DFT results

PBE0@PBE predicts that a sheet of Sn5GeSi6P12 has a calculated bandgap of 2.7 eV.
PBE predicts that the orthorhombic SrSnO₃ (001) surface (Pnma) (thickness t = 11.6 Å) has a calculated bandgap of 1.2 eV. Measurements on bulk SrSnO3 (Pnma) find a band gap of 4.1 eV.
PW91 gives the CrB-type YGe (010) surface (thickness t = 5.4 Å) a calculated bandgap of 0.0 eV. As measured, bulk YGe (Cmcm) has a band gap of 0 eV (metallic, no gap).
rev-vdW-DF2 predicts that a (100) film of NbWGe2Si2 (about 12 Å thick (on the ordered crystal's own axes), with Hf for the outermost Ge) has a calculated bandgap of 0.0 eV.
PBEsol predicts that Na₃LiS₄ (P-6m2) has a calculated bandgap of 1.1 eV.
SCAN predicts that the TiMoN (110) surface (I4₁md) (thickness t = 4.4 Å) has a calculated bandgap of 0.0 eV.
HSE06 gives 1T-CrTe2 (P-3m1) a calculated bandgap of 0.0 eV.
HSE06@PBE predicts that the Li₄PH (001) surface (I4₁/a) (thickness t = 15.1 Å) has a calculated bandgap of 2.1 eV.
PW91 predicts that the Zn₂SeTe (11-20) surface (R3m) (thickness t = 8.4 Å) has a calculated bandgap of 1.7 eV. In the lab, bulk ZnSe0.5Te0.5 (alloy, F-43m) shows a band gap of 2.12 eV.
PBE+D3(BJ) gives a nanosheet of Sn₂PtSSe₅ (Cm) (2L) a calculated bandgap of 1.1 eV.
HSE06@PBE predicts that HfZrS₄ (P2/m) has a calculated bandgap of 1.6 eV.
PBE0 predicts that ScInO3 (R32) has a calculated bandgap of 5.0 eV.
HSE06@PBE gives a nanosheet of IrBr₃ (C2/m) (2L) a calculated bandgap of 2.9 eV.
HSE06@PBE predicts that the (100) surface of rutile GeO2 (P42/mnm) (15.6 Å film) has a calculated bandgap of 3.3 eV. When bulk GeO2 (rutile, P42/mnm) is measured, the optical gap is 5.35 eV (direct-allowed transition).
PBEsol predicts that SnSi₃Ge₄ (Amm2) has a calculated bandgap of 0.0 eV.
PBE predicts that a (11-20)-oriented film of LiSn₂As₂ (thickness of about 8 Å, with substitution of the outermost Sn by Ga) has a calculated bandgap of 0.0 eV.